Computed values

Task: estimate the rev-vdW-DF2 result for HfTa2C3 (001) (I4/mmm) (t_film = 20.2 Å).
Answer: work function 3.88 eV

Q: What does r2SCAN give for NiAs-type VP (11-20) (t_film = 11.0 Å)?
A: The work function is 4.54 eV.

Task: estimate the r2SCAN result for omega-Zr (0001) (P6/mmm) (t_film = 8.3 Å).
Answer: work function 3.33 eV
Experimentally, Zr (phase not stated) has a work function of 4.1 eV (polycrystal, Richardson value with fitted prefactor, thermionic emission).

Task: estimate the PW91 result for WC-type NbN (11-20) (P-6m2) (t_film = 7.3 Å).
Answer: work function 4.10 eV
Experiment gives NbN (phase not stated) a work function of 3.92 eV.

Q: What does LDA give for CaAg (010) (Cmcm) (t_film = 5.7 Å)?
A: The work function is 1.81 eV.

Q: What does LDA give for a (100) film of CaBGeP (about 8 Å thick (on the ordered crystal's own axes), with Pb for the outermost Ge)?
A: The work function is 3.85 eV.

Task: estimate the LDA result for MgPdO2 (10-10) (R-3m) (t_film = 5.3 Å).
Answer: work function 5.37 eV

Q: What does LDA give for the (110) surface of L10 PtZn (P4/mmm) (10.2 Å film)?
A: The work function is 4.78 eV.

Task: estimate the PBEsol result for the (100) surface of Pd2GaSb (Pmn21) (7.4 Å film).
Answer: work function 4.63 eV

Task: estimate the PBEsol result for the (001) surface of Au (Fm-3m) (12.4 Å film).
Answer: work function 5.21 eV
In experiments on it, the work function is 5.47 eV (fcc, single crystal, (001) face).

Task: estimate the PBE+D4 result for a (11-20) film of SrLa (about 12 Å thick, with barium in place of the outermost strontium).
Answer: work function 2.31 eV

Q: What does PBE+D3 give for a Sn_Sb center in a sheet of LiSbSe2 (+1% in-plane biaxial strain, 12.5% Sn doping) (remark: doubtful)?
A: The work function is 5.02 eV.

Q: What does LDA give for a sheet of ordered HfTe1.5S1.5 (Pm) (2 layers thick) (remark: doubtful)?
A: The work function is 4.84 eV.

Task: estimate the LDA result for NiAl2 (001) (Immm) (t_film = 16.0 Å).
Answer: work function 4.08 eV

Q: What does PBEsol give for the (100) surface of Pd2GeSi (Pmn21) (3.5 Å film)?
A: The work function is 4.71 eV.

Q: What does PBE+D3(BJ) give for a sheet of Pt3Te2 (I4/mmm) (2 layers thick)?
A: The work function is 3.74 eV.

Task: estimate the r2SCAN result for MoSnSi (0001) (P3212) (t_film = 9.3 Å).
Answer: work function 4.27 eV

Q: What does vdW-DF2 give for the (10-10) surface of NiCdSn2 (P-3m1) (14.6 Å film)?
A: The work function is 4.12 eV.

Q: What does PBE+D3(BJ) give for a sheet of NbSe2 (P63/mmc) (1-layer slab)?
A: The work function is 5.49 eV.
In the lab, NbSe2 (P63/mmc) shows a work function of 5.9 eV.

Task: estimate the PBEsol result for Mn2ZnAl (110) (P4/mmm) (t_film = 5.8 Å).
Answer: work function 4.37 eV

Q: What does WC give for TiAg (110) (P4/nmm) (t_film = 8.0 Å)?
A: The work function is 3.59 eV.

Task: estimate the PBEsol result for PtGe2 (010) (Pnnm) (t_film = 6.2 Å).
Answer: work function 4.64 eV

Task: estimate the BLYP result for C40 VSi2 (0001) (P6422) (t_film = 8.4 Å).
Answer: work function 3.57 eV
When VSi2 (P6422) is measured, the work function is 4.63 eV (photoemission in ultrahigh vacuum).

Task: estimate the PBEsol result for MnFeGe4 (100) (I422) (t_film = 8.8 Å).
Answer: work function 4.62 eV